compound & space group & case & functional & remark & result & experiment \\
\hline
NiCoHfSi$_3$ & R3m, #160 & +0.5% equibiaxial strain in (0001) & SCAN & - & DOS within ~0.2 eV of E$_F$ 0.327 states/eV per atom & - \\
Co$_4$W$_2$NbZrTa$_4$ & Amm2, #38 & +0.75% equibiaxial strain in (001) & r2SCAN+SOC & - & V/N 15 Å^3/atom & - \\
Li5CdCu4 & Cmmm & - & HISS & - & calculated bandgap 0.0 eV & - \\
Te$_2$Se & R3m, #160 & -1.2% equibiaxial strain in (0001) & rev-vdW-DF2 & - & calculated bandgap 0.4 eV & - \\
Zn$_2$Cd$_4$SeS$_3$Te$_2$ & C2, #5 & - & HSE06 hybrid DFT & - & average nearest-neighbor distance around S (CN = 4) 2.519 Å; average nearest-neighbor distance around Se (CN = 4) 2.653 Å & - \\
BeAg2SnTe2Se2 & C2 & - & HSE06 hybrid DFT & - & average Se nearest-neighbor distance 2.237 Å; average Te nearest-neighbor distance 2.454 Å & - \\
L12 InPt$_3$ & - & +2.25% axial strain along [111] at fixed cross-section & rev-vdW-DF2 & - & DOS within ~0.2 eV of E$_F$ 0.806 states/eV per atom; average electron speed at the Fermi level 3.777 10⁵ m/s; E$_{strained}$ − E$_{unstrained}$ 7.653 meV atom⁻¹; applied uniaxial stress (σ > 0 for tension) 6.578 GPa & - \\
SnAl$_2$ZnO$_6$ & P-3m1, #164 & +1.6% equibiaxial strain in (0001) & rev-vdW-DF2 & - & E$_{strained}$ − E$_{unstrained}$ 5.092 meV atom⁻¹; half-trace of the in-plane stress tensor (compression negative) 4.280 GPa & - \\
Ga$_2$Ru$_4$Sc$_5$Hf & I4/mmm, #139 & - & PET-OMat-S (machine-learned potential) & - & formation energy from the elements -0.7 eV atom⁻¹ & - \\
dicobalt carbide & Pnnm, #58 & +2.4% axial strain along [100] at fixed cross-section & MACE-MPA-0 (machine-learned potential) & - & E$_{strained}$ − E$_{unstrained}$ 4.086 meV atom⁻¹; applied uniaxial stress (σ > 0 for tension) 5.855 GPa & - \\
Mo$_4$VNb$_3$ & P4/mmm, #123 & - & PET-OMat-S (machine-learned potential) & - & compression modulus 212 GPa & - \\
GaPdNb$_6$ & Pm-3, #200 & - & SOGGA & - & DOS within ~0.2 eV of E$_F$ 1.482 states/eV per atom & - \\
SnGaCa$_2$Ba$_2$ & P-1, #2 & - & r2SCAN meta-GGA & - & formation energy from the elements -0.4 eV atom⁻¹ & - \\
La$_3$O$_4$Br & P4/mmm, #123 & in the unit cell of Ac$_3$O$_4$Br & r2SCAN meta-GGA & - & lowest optical phonon frequency at Γ (imaginary shown as negative) -36.12 cm⁻¹; average electronic part of the relative permittivity 3.854; n$_∞$ (orientational average) 1.963; birefringence Δn (n$_e$ − n$_o$) -0.177 & - \\
InAl$_4$CuO$_8$ & R3m, #160 & in the unit cell of CuAl$_4$GaO$_8$ & r2SCAN meta-GGA & - & lowest optical phonon frequency at Γ (imaginary shown as negative) 96.52 cm⁻¹ & - \\
Ca$_2$CdMgO$_4$ & R3m, #160 & - & SevenNet-l3i5 (machine-learned potential) & - & lowest optical phonon frequency at Γ (imaginary shown as negative) 51.78 cm⁻¹ & - \\
Ga$_{12}$Ru$_3$Fe & Amm2, #38 & - & DFT (PBEsol) & without LO-TO splitting & ω$_{max}$(Γ) 328 cm⁻¹ & - \\
BiHBr2 & P63/mmc & on the lattice of YHBr2 & HSE06+D3 & - & lowest optical phonon frequency at Γ (imaginary shown as negative) -66.88 cm⁻¹ & - \\
tantalum diselenide & R-3m, #166 & - & HSEsol+SOC & - & DOS within ~0.2 eV of E$_F$ 0.472 states/eV per atom; average electron speed at the Fermi level 5.715 10⁵ m/s & - \\
Zr2S2SeTe & P3m1 & - & LDA (VWN) & - & DOS within ~0.2 eV of E$_F$ 0.252 states/eV per atom & - \\
Sn$_2$MgBeAs$_4$ & I-42m, #121 & - & PET-OMAD-S (machine-learned potential) & without LO-TO splitting & ω$_{max}$(Γ) 500 cm⁻¹ & - \\
Ru3Al5 & I4mm & - & DFT (PBEsol) & - & lowest optical phonon frequency at Γ (imaginary shown as negative) 56.66 cm⁻¹ & - \\
Hf2WIn & P4/mmm & - & LDA (VWN) & - & calculated bandgap 0.0 eV & - \\
wurtzite silicon carbide & - & - & PBEsol+D3(BJ) & - & V/N 10 Å^3/atom & volume 10.34 Å³/atom (diffraction) \\
GaAlMg$_3$Se$_6$ & R3m, #160 & - & r2SCAN meta-GGA & - & volumetric mass density 3.965 g/cm³; mean nearest-neighbour (NN) spacing 2.518 Å; a 4.001 Å; lattice constant c 58.31 Å; average first-shell bond length around the Se site 2.600 Å & - \\
Mo$_4$Zr$_3$HfN$_4$ & I4mm, #107 & - & r2SCAN meta-GGA & - & DOS within ~0.4 eV of E$_F$ 0.396 states/eV per atom & - \\
Be$_2$HgMg$_2$S$_5$ & I-4m2, #119 & at p = 1.5 GPa & DFT (PBEsol) & - & V/N 19 Å^3/atom & - \\
GaCdKTe$_3$ & P1, #1 & - & DFT (PBEsol) & - & V/N 37 Å^3/atom & - \\
beta-mercury sulfide & F-43m, #216 & +1% uniaxial deformation along [001] & BLYP & - & V/N 29 Å^3/atom & unstrained HgS (F-43m): volume 25.05 Å³/atom (diffraction) \\
Mg2PbSe2S & C2/m & - & r2SCAN meta-GGA & - & highest Γ-point phonon frequency of the simulation cell 312.0 cm⁻¹; formation energy referenced to the P-3m1 phases of Mg$_2$PbS$_3$ and Mg$_2$PbSe$_3$ 4.245 meV atom⁻¹ & - \\
AlGaN2 & P3m1 & 2 + 2 superlattice & HSE06+BSE & - & refractive index n at 589 nm with electron-hole interaction 2.287 & - \\
NbHf$_2$C$_2$N & I4mm, #107 & - & PBEsol+DMFT & - & maximum PM-phase persistent d-shell moment 0.041 μB; largest instantaneous d-shell magnetic moment 1.651 μB; quasiparticle mass enhancement 1/Z 1.036 & - \\